DFT results

Formula	Symmetry	Case	observed	Theory	Remark	Result
Ge$_{2}$N$_{2}$O	Imm2, orthorhombic	-	-	HSE06	-	calculated minimum direct energy gap 4.299 eV
GaAl$_{2}$BAs$_{4}$	Cm, monoclinic	ε_[100] = +1.6%, uniaxial	-	SevenNet-l3i5+D3(BJ) (machine-learned potential)	-	strain energy 1.326 meV/atom; longitudinal stress in uniaxial tension (+) or compression (−) 1.322 GPa
V$_{8}$CO	P4/mmm, tetragonal	at a pressure of 6 GPa	-	LDA	-	atomic volume 11 Å³/atom
CdI2-type zirconium diselenide	-	-	-	PBE+D3(BJ)	-	relative total energy (P42/nmc phase taken as zero) -241.8 meV/atom
CdZnO$_{2}$	P$\bar{4}$m2, tetragonal	-	-	PET-MAD-S 1.6 (machine-learned potential)	-	atomic volume 14 Å³/atom
Na$_{4}$SnO$_{4}$ (sodium orthostannate)	P$\bar{1}$, triclinic	-	volume = 15.05 Å³/atom (293 K, diffraction)	PET-MAD-S 1.6 (machine-learned potential)	-	atomic volume 15 Å³/atom
AuTlTe$_{2}$	I$\bar{4}$m2, tetragonal	(001) plane strained biaxially by -0.75%	-	PBEsol	-	Fermi velocity averaged over the Fermi surface 6.601 10⁵ m/s; strain energy 0.452 meV/atom; ⟨σ$_{∥}$⟩ (tension positive) -0.328 GPa
diaspore (HAlO2)	Pnma	-	-	PBE+D3(BJ)	-	static ε$_{r}$ 9
GeSc2Se2Te2	Imm2	-2.4% uniaxial strain along [001]	-	PET-OMAD-S (machine-learned potential)	-	strain energy 6.448 meV/atom; longitudinal stress in uniaxial tension (+) or compression (−) -3.497 GPa
SiGe$_{7}$	Pmm2, orthorhombic	(100) plane strained biaxially by -1%	-	PBE	-	unit-cell edge length a 4.072 Å; lattice constant b 8.039 Å; length of lattice vector c 5.648 Å; density ρ 4.818 g/cm3; average nearest-neighbor distance ⟨d$_{NN}$⟩ 2.450 Å; d$_{min}$(Ge–first shell) 2.421 Å
MoRh	R$\bar{3}$m, rhombohedral	(0001) plane strained biaxially by +1%	-	PBEsol	without LO-TO splitting	ω$_{max}$(Γ) 179 1/cm
Ba$_{2}$InSbSe$_{5}$	Cmc2$_{1}$, orthorhombic	ε_[001] = +0.75%, uniaxial	-	PBEsol	-	distance from In to its farthest first-shell neighbor 2.669 Å; mean lateral strain ε$_{lat}$ -0.251 %
C49 titanium disilicide	-	(001) plane strained biaxially by -0.75%	-	PET-OMat-S (machine-learned potential)	-	strain energy 1.166 meV/atom; ⟨σ$_{∥}$⟩ (tension positive) -1.751 GPa
ZrMoC$_{2}$	P4/mmm, tetragonal	ε_[001] = +0.75%, uniaxial	-	LDA	-	calculated band-gap energy 0.0 eV
CrMo3O12	Pm	-	-	LDA+U	-	average electron effective mass 1.26 m₀
La$_{2}$RuAlO$_{6}$	P4/mmm, tetragonal	at a pressure of 12 GPa	-	PBEsol	-	total magnetic moment per atom 0.0 μ_B/atom